Calculated properties

| crystal | symmetry | method | average volume per atom [Å3/atom] | experiment |
|---|---|---|---|---|
| Zr4PdAu | P4/mmm | PET-OMat-S (machine-learned potential) | 21 | - |
| HgCu₂SiS₂Se₂ | P1, No. 1 | r2SCAN meta-GGA | 21 | - |
| Al₄CuTi₅ | P4/mmm, No. 123 | DFT (PBEsol) | 15 | - |
| ZnK₂Rb₂P₂ | R3m, No. 160 | DFT (PBEsol) | 35 | - |
| RhPt2Ga2 | P-3m1 | PET-OMat-S (machine-learned potential) | 16 | - |
| HgAgCuSiS₄ | I-4, No. 82 | r2SCANh | 21 | - |
| Nb3Si2 | P4/mbm | SevenNet-l3i5 (machine-learned potential) | 16 | - |
| Ru2RhNi2Al5 | P4mm | DFT (PBEsol) | 13 | - |
| Bi₂Co₂TaSc | Pmn2₁, No. 31 | r2SCAN+rVV10 | 19 | - |
| Bi₂S₃ (bismuth trisulfide) | R-3c, No. 167 | DFT (PBEsol) | 27 | Bi2S3 (Pnma): volume 25.11 Å³/atom (diffraction) |
| Zn₄Cd₂Mg₂Te₅Se₃ | Pm, No. 6 | DFT (PBEsol) | 28 | - |
| SnPd₄Ag | F-43m, No. 216 | PET-OMat-S (machine-learned potential) | 18 | - |